hafnium selenide (HfSe2) in I-42d, no. 122; PBEsol; volume 31 Å³ per atom
tungsten selenide (WSe3) in P4/ncc, no. 130, -1% biaxial strain in the (001) plane; PET-MAD-S 1.6+D3(BJ) (machine-learned potential) (remark: doubtful: it relaxed to a cell whose proportions differ from the given one's by over 8%); volume 27 Å³ per atom
Pb2Sn2Se3S in I4/mmm, at 0.5 GPa; r²SCAN; volume 27 Å³ per atom
WC-type NbN in P-6m2; MS2; volume 11 Å³ per atom [lab value: volume = 10.44 Å³/atom (diffraction)]